We ran DFT (r2SCAN) on In_Co in Cu2CoSiO5 in C2/m (substitution level 1/4) and found that its net spin moment of the cell is 16 μB and its largest spin moment on one atom is 2.652 μB.
We ran DFT (r2SCAN) on Co2FeAl in Fm-3m and found that its density of states within about 0.4 eV of the Fermi level is 0.364 states/eV per atom, its spin polarisation near the Fermi level is -0.09 % and its largest spin moment on one atom is 2.899 μB. Measurements on CoFe0.5Al0.5 (Pm-3m) find an ordered moment of 2.68 μB (film, 10 nm, for Fe, 300 K, XMCD sum rules).
When the (11-20) face of LiAuH2 in R-3m (11.0 Å slab) is calculated with HSE12, the ionization potential is 5.38 eV.
When neutral Li_K in KLiMgO2 in C2/m (simulation box of 30 atoms) is calculated with DD-RSH-CAM, the theoretical widest gap near the Fermi level is 7.053 eV and the theoretical gap between filled and empty levels is 7.053 eV.
We ran r2SCAN+SOC on AgZn4 in C2/m and found that its theoretical band gap is 0.00 eV.
When InSn2Se4 in I-42d is calculated with hybrid DFT (HSE06), the theoretical band gap is 0.00 eV.
When Fe3Ni2 in Pmna is calculated with MEAM (force field), the volume is 11.7 Å³ per atom.
We ran DFT (PBEsol) on the (110) face of Co2C in Pnnm (6.1 Å slab) and found that its mean distance to the nearest neighbour is 1.854 Å, its distance between the film's outermost nuclei is 5.143 Å and its shortest distance between two atoms is 1.821 Å.